First-principles data

TiZr2S5Se (Cm) was studied in PBE0, where its theoretical direct gap E_g,dir equals 2.029 eV and its median of the optical transition energies equals 5.190 eV.

As measured, Sr3SiO (Pnma) has a band gap of 0.84 eV (powder, diffuse reflectance). orthorhombic inverse perovskite Sr3SiO was studied in LDA, where its theoretical direct gap E_g,dir equals 0.241 eV.

Experiment gives MgTi2O5 (Cmcm) a band gap of 3.4 eV (pseudobrookite). Within HSE06, karrooite (MgTi2O5) (#63) is found to have a theoretical direct gap E_g,dir of 4.496 eV.

Within optB88-vdW, C4H10Se (P1) (on the lattice of C4H10S) is found to have a theoretical direct gap E_g,dir of 3.217 eV.

Rb3NbO4 (I-42m) (+4.5% biaxial strain in the (100) plane) was studied in HSE06, where its theoretical direct gap E_g,dir equals 4.576 eV, its E_strain equals 10.53 meV/atom and its average in-plane stress (σ_xx + σ_yy)/2 (tensile > 0) equals 1.540 GPa.

C6H6IP (P21/m) was studied in r2SCAN+rVV10, where its theoretical direct gap E_g,dir equals 3.137 eV.

Within RS-DDH, monoclinic C20H12F2N4O4 (#15) is found to have a theoretical direct gap E_g,dir of 3.678 eV.

In the lab, Ba2BiTaO6 (R-3) shows a band gap of 3.2 eV (film, 40 nm, optical absorption). Within HSE06, monoclinic Ba2BiTaO6 is found to have a theoretical direct gap E_g,dir of 3.592 eV.

Within GW (G0W0@HSE06), monoclinic NaGaCl3Br (#8) is found to have a theoretical direct gap E_g,dir of 7.292 eV.

monoclinic ordered ScGa2Al0.5In0.5O6 (#5) (ε_[100] = -2%, uniaxial) was studied in DD-r2SCANH, where its theoretical direct gap E_g,dir equals 5.617 eV.

triclinic C8H26Al2N4 (#2) (at p = 1.5 GPa) was studied in rVV10, where its theoretical direct gap E_g,dir equals 3.667 eV.

rhombohedral cesium rubidium mercury antimonide (Cs2Rb2HgSb2) (#166) (-1% (0001) biaxial strain) was studied in RS-DDH, where its theoretical direct gap E_g,dir equals 1.770 eV.

Within sX-LDA, monoclinic Au2HgSiSe3Te (#8) is found to have a theoretical direct gap E_g,dir of 0.205 eV.

Within HSE06, monoclinic ordered ScAsSe1.5Te1.5 (#6) (at p = 4 GPa) is found to have a theoretical direct gap E_g,dir of 0.578 eV.

Within vdW-DF-cx, monoclinic ordered Cd0.2Zn0.8Se0.6Te0.4 (#8) is found to have a theoretical direct gap E_g,dir of 0.607 eV.

rhombohedral silver lithium indium fluoride (AgLi2InF6) (#146) (constrained to the NaLi2InF6 lattice) was studied in HSE06, where its theoretical direct gap E_g,dir equals 4.151 eV.

monoclinic C12H12S4 (#12) (at p = 4.5 GPa) was studied in LDA, where its theoretical direct gap E_g,dir equals 1.694 eV.

Within HSE06, Lu6TeO12 (R-3) is found to have a theoretical direct gap E_g,dir of 4.576 eV.

Within RS-DDH, CsHI2 (I4/mcm) (-1.5% uniaxial strain along [100], other dimensions held) is found to have a theoretical direct gap E_g,dir of 5.957 eV.

Within HSE06+D3, orthorhombic CH4N2Se (#26) (at p = 2 GPa) is found to have a theoretical direct gap E_g,dir of 3.867 eV.

monoclinic GeH4 (#15) was studied in evGW0@PBEsol, where its theoretical direct gap E_g,dir equals 3.011 eV.

triclinic CH3N3O2S (#2) (ε_[001] = +3%, uniaxial) was studied in LDA, where its theoretical direct gap E_g,dir equals 4.339 eV.

Within rev-vdW-DF2, rhombohedral ordered Bi2S0.5Se0.5Te2 (#160) (ε = +2% along [11-20], all other strain components zero) (remark: doubtful: the gap is so narrow that the bands may be crossed or inverted) is found to have a theoretical direct gap E_g,dir of 0.135 eV.

When ZnSnO3 (R-3) is measured, the band gap is 3.7 eV (powder, optical absorption). Within HSEsol, rhombohedral zinc tin oxide (ZnSnO3) (#155) is found to have a theoretical direct gap E_g,dir of 3.230 eV and a directional harmonic mean hole mass ⟨1/m_h*⟩⁻¹ of 1.633 m_e.